DFT results

Compound	Symmetry	System	Theory	Remark	Result	experiment
BaB6(100) surface	Pm-3m	B termination above 4 B	DFT (r2SCAN)	-	work function 4.37 eV	work function = 3.4 eV ((100) face, 300 K, field-emission retarding potential)
periclase (MgO)	-	F incorporated on the O sublattice neighboring Sc incorporated on the Mg sublattice (FO–ScMg)	hybrid DFT (HSE06)	shallow levels aren't counted	q_max (most positive stable charge) 2 e; minimum stable defect charge q 0 e	-
monoclinic Ga2O3	-	S incorporated on the O sublattice neighboring Sn incorporated on the Ga sublattice (SO–SnGa)	hybrid DFT (HSE06)	shallow levels aren't counted	minimum stable defect charge q 1 e	-
triclinic La2W2O9	-	O interstitial (O_i)	hybrid DFT (HSE06)	-	(3+/2+) level relative to the valence band maximum 0.76 eV; (3+/2+) level's depth below the conduction band minimum 3.72 eV; (2+/+) level relative to the valence band maximum 1.23 eV; (2+/+) level's depth below the conduction band minimum 3.26 eV; (+/0) level relative to the valence band maximum 1.40 eV; (+/0) level's depth below the conduction band minimum 3.08 eV	-
GeS2	P42/nmc	S vacancy (VS)	r²SCAN+rVV10 with HSE06 band edges	-	zero-phonon transition energy for hole capture by the q = -1 defect 1.57 eV; Franck-Condon shift dFC for capture of a hole by a center of charge -1 0.32 eV; average phonon energy ⟨ħω⟩ for hole trapping at a defect of charge -1 34 meV; lower-bound estimate of the Huang–Rhys parameter S for hole trapping in charge state -1 9.5; classical barrier ΔEb for non-radiative hole capture in the -1 charge state 1.22 eV; vertical emission energy for radiative hole capture by the -1 state 1.25 eV	-
MgSn5Te6(131) surface	C2/m	Te termination above MgSn5Te4	r²SCAN+rVV10	-	out-of-plane displacement of outer tellurium atoms (positive away from the slab centre) -0.10 Å	-
Pr3NbO4Cl6(11-20) surface	P63/m	Cl (out of OCl) termination above Cl, Cl, Cl (out of PrCl), Pr (out of PrCl), Pr, O (out of OCl) and OCl, from the bulk band edges	hybrid DFT (HSE06)	4f levels left out	electron affinity (EA) 4.85 eV	-
W3B2(100) surface	P4/mbm	W termination above B	DFT (r2SCAN)	-	surface energy σ 3.29 J/m²	-
Rb2Hg3S4	Ibam	S-on-Hg antisite defect (SHg), Wyckoff position 8g (0, 0.34, 0.25)	r²SCAN+rVV10 with HSE06 band edges	further charges may be stable; From another starting structure this defect rearranged the whole cell, so a lower form exists, its energies are upper limits, and its levels may be wrong	(2+/+) level relative to the valence band maximum 0.68 eV; (2+/+) level's depth below the conduction band minimum 2.05 eV; (+/0) level relative to the valence band maximum 1.06 eV; (+/0) level's depth below the conduction band minimum 1.67 eV	-
akimotoite (MgSiO3)	R-3	O vacancy	hybrid DFT (HSE06)	-	(2+/+) level relative to the valence band maximum 3.97 eV; (2+/+) level's depth below the conduction band minimum 4.17 eV; (+/0) level relative to the valence band maximum 4.16 eV; (+/0) level's depth below the conduction band minimum 3.97 eV; (0/-) level relative to the valence band maximum 7.56 eV; (0/-) level's depth below the conduction band minimum 0.58 eV	-
SrPd2P2	I4/mmm	(101) surface, ending in half a plane of Sr over Pd	DFT (r2SCAN)	-	direction-averaged surface stress (tensile positive) 1.3 N/m	-
wurtzite AlN	P63mc	Si incorporated on the Al sublattice (SiAl), at the chemical potential limit most favorable to the defect	r²SCAN with HSE06 band edges	further charges may be stable	charge-state +1 formation energy (EF at the VB maximum) -3.08 eV; charge-state -1 formation energy (EF at the VB maximum) 8.36 eV	-
ScZr2N3(10-12) surface	P-3m1	ScZr2N3 termination above ScZr2N3	DFT (r2SCAN)	-	direction-averaged surface stress (tensile positive) 3.3 N/m	-
MnCo5Al6(100) surface	Cmmm	MnCo5Al6 termination above MnCo5Al6	DFT (r2SCAN)	-	sphere-integrated magnetic moment of the topmost cobalt atoms 1.17 Bohr magnetons; sphere-integrated magnetic moment of the topmost manganese atoms 3.91 Bohr magnetons	-
MgZn2S3	Imm2	hole trapped by its own lattice distortion	DFT (r2SCAN)	no self-trapped carrier was found	polaron stabilization energy 0.00 eV	-
C6H7NO2S	Pc	H vacancy (VH), at (0.93, 0.14, 0.53), Wyckoff 2a	r²SCAN+rVV10 with HSE06 band edges	-	unpaired electron count at charge +1 0.00; unpaired electron count at charge 0 1; unpaired electron count at charge -1 0.00	-
CH3N5OZn(100) surface	Pbcm	H termination above O, from the bulk band edges	hybrid DFT (HSE06)	-	ionization potential 5.62 eV	-
BaSi2O5	Pnma	N incorporated on the O sublattice (NO), Wyckoff 4c, x = 0.34, y = 0.25, z = 0.04, in the chemical potential limit that most favors the defect	r²SCAN with HSE06 band edges	further charges may be stable	charge-state 0 formation energy (EF at the VB maximum) 2.52 eV; charge-state -1 formation energy (EF at the VB maximum) 5.11 eV	-
2H-MoS2	P63/mmc	P on S's site next to Re on Mo's site	DFT (r2SCAN)	-	lowest obtained energy ΔE_min at 3.98 Å defect spacing and charge 0, measured from the closest-pair configuration 0.27 eV; lowest obtained energy ΔE_min at 4.61 Å defect spacing and charge 0, measured from the closest-pair configuration 0.49 eV; lowest obtained energy ΔE_min at 5.08 Å defect spacing and charge 0, measured from the closest-pair configuration 0.29 eV	-
AuSeO3	P-1	-	hybrid DFT (HSE06)	-	computed band gap of the monolayer 2.19 eV	-
Al2BiSb	I-42d	interstitial Bi	r²SCAN+rVV10 with HSE06 band edges	further charges may be stable	(3+/2+) level relative to the valence band maximum 0.22 eV; (3+/2+) level's depth below the conduction band minimum 1.04 eV; (2+/+) level relative to the valence band maximum 0.24 eV; (2+/+) level's depth below the conduction band minimum 1.02 eV; (+/0) level relative to the valence band maximum 0.50 eV; (+/0) level's depth below the conduction band minimum 0.77 eV	-
ReO2F3(10-4) surface	P21/c	O0.5F0.5 (out of ReO2F2) termination above Re0.5O0.5F0.5 (out of ReO2F2), half a layer of F, half a layer of F, Re0.5O1.5F1.5 (out of ReO2F2), ReO1.5F1.5 (out of ReO2F2) and F	r²SCAN+rVV10	-	direction-averaged surface stress (tensile positive) 0.0 N/m	-
MgGeN2	I-42d	Al incorporated on the Ge sublattice (AlGe)	hybrid DFT (HSE06)	further charges may be stable	(0/-) level relative to the valence band maximum 0.55 eV; (0/-) level's depth below the conduction band minimum 3.41 eV	-
Cu2MnTe3	P21/m	-	r²SCAN+rVV10	-	E_exfol 22.3 meV/Å²; per-atom exfoliation energy 79 meV per atom; Fermi-level DOS of the isolated layer 0.35 per eV per atom; Φ_monolayer 4.96 eV; net magnetic moment of the monolayer 3.56 μB per formula unit	-